Calculations on SnGe4STe4 in Cm with DFT (PBE) yield an energy of formation of -0.14 eV per atom. With PBE+D3(BJ), we obtain for neutral Te on the S site (TeS) (site 1 of 3) in Sb2STe2 in P1 (30 atoms per supercell) a mean outward shift of the defect site's first shell of neighbours of 0.073 Å and a largest shift of a host atom of 0.167 Å. With DFT (PBE), we obtain for the (001) facet of ZnMgO2 in I41/amd (8.6 Å slab) an electron affinity of 3.30 eV. Calculations on the (0001) surface of Fe3Sn in P63/mmc (6.4 Å film) with DFT (PBEsol) yield a net moment of 1.69 μB per atom. Calculations on the (10-10) facet of FeNi in R-3m (5.7 Å slab) with DFT (PBEsol) yield a mean distance to the nearest neighbour of 2.411 Å, a distance between the film's outermost nuclei of 4.825 Å and a shortest distance between two atoms of 2.392 Å. With DFT (PBE), we obtain for the (100) facet of Pt2GeSi in Pmn21 (3.7 Å slab) a work function of 4.83 eV. In experiments on bulk AlZr3 (Pm-3m), the band gap is 0 eV (a metal, no gap). With rSCAN, we obtain for the (0001) facet of AlZr3 in P63/mmc (7.5 Å slab) a calculated band gap of 0.00 eV. With MACE-MPA-0 (machine-learned potential), we obtain for MnCoGe2 in P6/mmm a shear modulus (Hill average) of 77.32 GPa, a Young's modulus (Hill average) of 194.3 GPa, an elastic constant C11 of 239.7 GPa, an elastic constant C12 of 101.1 GPa, an elastic constant C13 of 58.55 GPa and an elastic constant C33 of 279.3 GPa. Calculations on AlGaO3 in R-3 with DFT-LDA (remark: doubtful: it includes the strain energy of another functional's geometry) yield an energy of formation of -2.78 eV per atom. With MACE-MPA-0 (machine-learned potential), we obtain for the (100) facet of SnSi2CGe2 in Imm2 (7.2 Å slab) a surface energy of 0.79 J/m². Experiment gives Eu2O3 (cubic, Ia-3) a band gap of 4.9 eV (powder, O K-edge XANES and K-alpha XES). With DFT (PBE), we obtain for A-type Eu2O3 a calculated band gap of 0.00 eV. With DFT (PBE), we obtain for the (110) facet of CoMoTa2 in Fm-3m (8.9 Å slab) a surface energy of 2.50 J/m². Calculations on the (11-20) facet of layered hexagonal AlN in P63/mmc (6.6 Å slab) with PET-OMat-S (machine-learned potential) yield a surface energy of 1.99 J/m². With DFT-LDA, we obtain for the (100) facet of AlGa in C2/m (14.2 Å slab) (remark: doubtful: the k-mesh, or the interpolation on it, may be too coarse) a density of states within about 0.2 eV of the Fermi level of 0.320 states/eV per atom. Calculations on the (10-10) facet of Zr2HfN3 in P-3m1 (11.1 Å slab) with DFT (PBE) yield a density of states within about 0.2 eV of the Fermi level of 0.363 states/eV per atom. Calculations on HfMgCaGe2 in Cmmm with DFT (PBEsol) yield an energy of formation of -0.53 eV per atom.